Calculated properties

orthorhombic Ge$_5$Si (No. 44), (001) in-plane biaxial strain of -0.75% / optB86b-vdW / computed smallest valence-to-conduction band gap at the same k-point 0.150 eV
monoclinic PbGe$_3$Se$_4$ (No. 8) / HSE06@PBE / computed smallest valence-to-conduction band gap at the same k-point 0.539 eV
ScAlO3 (Cm) / DFT-PBE / computed smallest valence-to-conduction band gap at the same k-point 4.127 eV
TaNbV2O10 (Pm) / PW91 / computed smallest valence-to-conduction band gap at the same k-point 1.794 eV
cubic Cu$_2$O (dicopper oxide) (No. 224) / GW (G₀W₀@LDA) / computed smallest valence-to-conduction band gap at the same k-point 1.396 eV [lab value: band gap 2.2 eV (cuprite)]
trigonal ScGaN$_2$ (No. 156) / hybrid DFT (HSE06) / computed smallest valence-to-conduction band gap at the same k-point 3.455 eV
Ga3AlO6 (R3), +3.6% uniaxial strain along [11-20] / HSE06@PBE / computed smallest valence-to-conduction band gap at the same k-point 4.870 eV [lab value: Al0.5Ga1.5O3 (alloy, monoclinic beta, C2/m): band gap 5.15 eV (film, XPS energy loss onset)]
monoclinic ZrSSe (No. 12), in the SnSSe lattice / r2SCAN+rVV10 / computed smallest valence-to-conduction band gap at the same k-point 0.850 eV